ZrSi3O8 [C2/m] was studied in PBE, where its me* equals 1.06 m_e. Within PBE0, Cs2GeSe3 [C2/m] is found to have a calculated lowest direct band-gap energy E_dir of 3.508 eV. ScAl2GaO6 [R3] was studied in GW (G0W0 from PBE), where its calculated lowest direct band-gap energy E_dir equals 6.682 eV. Ti3AlB [Pm-3m] was studied in PBE, where its unit-cell parameter a equals 4.269 Å, its density equals 3.871 g/cc, its mean nearest-neighbour (NN) spacing equals 2.312 Å, its d_min(Ti–first shell) equals 2.135 Å and its longest Ti bond length in the first coordination shell equals 2.135 Å. As measured, TiO (C2/m) has a = 9.34 Å (diffraction, on the paper's own axes). As measured, unstrained TiO (α, monoclinic, C2/m) has a density of 4.93 g/cm³ (theoretical density). α-titanium(II) oxide (biaxial ε∥ = -3%, (001) plane) was studied in PBE, where its unit-cell parameter a equals 9.052 Å, its b equals 4.043 Å, its c-axis lattice parameter equals 5.979 Å, its density equals 5.072 g/cc, its mean nearest-neighbour (NN) spacing equals 2.018 Å and its d_min(O–first shell) equals 2.002 Å. Within LDA, ordered MnPS1.5Se1.5 [Cm] (biaxial ε∥ = -1%, (001) plane) is found to have a calculated lowest direct band-gap energy E_dir of 0.653 eV. Within LDA, BiSbS3 [R3m] is found to have a bulk modulus K of 48 GPa. ordered Cd0.5Zn0.5S0.5Se0.5 [P3m1] was studied in PBE, where its directional harmonic mean hole mass ⟨1/mh*⟩⁻¹ equals 0.303 m_e. CsAgF2 [R-3m] was studied in LDA, where its me* equals 0.42 m_e. Within r2SCAN, ordered Ge0.25Si0.75 [C2/m] (P = 1 GPa) is found to have a V/N of 20 Å3/atom. Within AM05, ZrSi4C5 [I-4] (remark: doubtful: it includes the strain energy of another functional's geometry) is found to have a formation energy per atom of -0.1 eV atom⁻¹. PbMnS3 [P63mc] was studied in LDA (remark: doubtful: it includes the strain energy of another functional's geometry), where its formation energy per atom equals -0.5 eV atom⁻¹. Within LDA, ordered TaAs0.5P0.5 [Imm2] (+4.5% strain applied along the [010] axis) (remark: doubtful: the average over energy may be far from the value at the Fermi level itself, and can even change the other way) is found to have a density of states N(E) averaged over approximately EF ± 0.2 eV of 0.145 states/eV per atom. Within PBEsol, ordered Mg0.25Cd0.25Zn0.5O [P3m1] (P3m1 chemical order, 30% hetero-pairs) is found to have a density of 5.345 g/cc, a mean nearest-neighbour (NN) spacing of 1.991 Å, a unit-cell parameter a of 3.312 Å and a c-axis lattice parameter of 21.68 Å. Within PBEsol, InNbC2 [P63mc] (at the lattice parameters of InVC2) is found to have a me* of 0.36 m_e. TiNbN2 [C2/m] was studied in r2SCAN, where its formation energy per atom equals -1.5 eV atom⁻¹. Mn3S4 [Fd-3m] was studied in PET-OMat-S (machine-learned potential) (remark: not the ground state; without LO-TO splitting), where its highest phonon wavenumber at q = 0 (without LO–TO splitting) equals 334 1/cm. TaSi4C5 [R3m] was studied in GFN1-xTB (tight binding), where its V/N equals 12 Å3/atom. Within PBEsol, Fe3Mn [Pm-3m] (remark: doubtful) is found to have a c44 of 253.1 GPa, a direction-averaged Drude plasma frequency of 7.093 eV, an isotropic Poisson ratio (VRH) of 0.269, a polycrystalline longitudinal elastic wave velocity vl of 7.715 km/s, a transverse sound velocity vt of the polycrystalline aggregate of 4.339 km/s and an elastic Debye temperature θD of 668.1 K. Within MS2, Co2PdSi6 [P-3m1] (remark: doubtful: it includes the strain energy of another functional's geometry) is found to have a formation energy per atom of -0.2 eV atom⁻¹. Si2GeO6 [C222] (biaxial ε∥ = +1.2%, (100) plane) was studied in LDA, where its calculated lowest direct band-gap energy E_dir equals 4.193 eV. Within PBEsol, InAlO3 [R3m] (biaxial ε∥ = -2%, (11-20) plane) is found to have a lowest Γ-point phonon frequency excluding acoustic modes (imaginary reported as negative) of 182.1 1/cm, an orientationally averaged electronic relative permittivity εr,∞ of 3.974 and an isotropically averaged refractive index n(λ → ∞) of 1.993. Cs2TlBiBr6 [P4/mmm] (P4/mmm chemical order, 33% hetero-pairs) was studied in PET-OMAD-S (machine-learned potential), where its V/N equals 40 Å3/atom. Sr2SnZrO6 [P4/mmm] (P = 9 GPa) was studied in PBEsol, where its calculated electronic band gap equals 4.3 eV. Within PBEsol, WC-type niobium(III) nitride [P-6m2] (biaxial ε∥ = +1.5%, (0001) plane) is found to have a density of states N(E) averaged over approximately EF ± 0.2 eV of 0.130 states/eV per atom, an E_strain of 10.97 meV/atom and a mean in-plane stress σ∥ (positive = tensile) of 10.92 GPa. When CdS (F-43m) is measured, the highest zone-centre phonon is 246 cm⁻¹ (film, 4.1 nm, 100 K, in situ resonant Raman). hawleyite (cadmium monosulfide) (+2% strain along [111], no Poisson relaxation) was studied in AM05 (remark: without LO-TO splitting), where its highest phonon wavenumber at q = 0 (without LO–TO splitting) equals 228 1/cm. Co2Pt5IrSi8 [Cm] was studied in PBEsol, where its V/N equals 14 Å3/atom. Within PBEsol, PbPdCo2O4 [P2/m] is found to have a unit-cell parameter a of 4.874 Å, a b of 2.915 Å, a c-axis lattice parameter of 6.551 Å, a density of 9.115 g/cc, a mean nearest-neighbour (NN) spacing of 1.970 Å and an angle between the a and c axes of the conventional cell of 104.1 degrees. ZrSnS4 [Cmmm] was studied in PBEsol, where its density of states N(E) averaged over approximately EF ± 0.2 eV equals 0.089 states/eV per atom. Within rSCAN, Mn2SeSO8 [Amm2] (magnetic ordering: ferromagnetic) is found to have a total magnetic moment per atom of 0.8 μ_B/atom. NaCl-type SmO (P = 6 GPa) was studied in PBE, where its density of states N(E) averaged over approximately EF ± 0.2 eV equals 3.258 states/eV per atom, its mean Fermi speed equals 0.611 10⁵ m/s, its degree of spin polarisation around EF equals 95.25 % and its maximum site-projected spin moment equals 5.475 μ_B. Within PW91, HfRuN2 [P-6m2] is found to have a formation energy per atom of -0.2 eV atom⁻¹.